DFT results

Si5C in P3m1, #156, +0.8% (0001) biaxial strain; DFT-PBEsol; lowest ω_opt(Γ) (< 0 if imaginary) 95.81 cm^-1
monoclinic scandium oxide, under uniaxial strain of +1.5% in the [001] direction; DFT-PBEsol; lowest ω_opt(Γ) (< 0 if imaginary) 112.2 cm^-1; direction-averaged optical dielectric constant 5.067; orientationally averaged refractive index in the long-wavelength limit 2.251; vs observed: unstrained Sc2O3 (Ia-3): electronic permittivity 4 (from n squared), refractive index 1.9943 (single crystal, at 589.3 nm, small-prism refractometry)
ZrCuSn in P63mc, #186, +0.5% (0001) biaxial strain; DFT (r2SCAN); lowest ω_opt(Γ) (< 0 if imaginary) 93.30 cm^-1
ilmenite-type nickel titanate, under uniaxial strain of -1.5% in the [0001] direction; DFT (r2SCAN) (remark: not the ground state); lowest ω_opt(Γ) (< 0 if imaginary) 198.0 cm^-1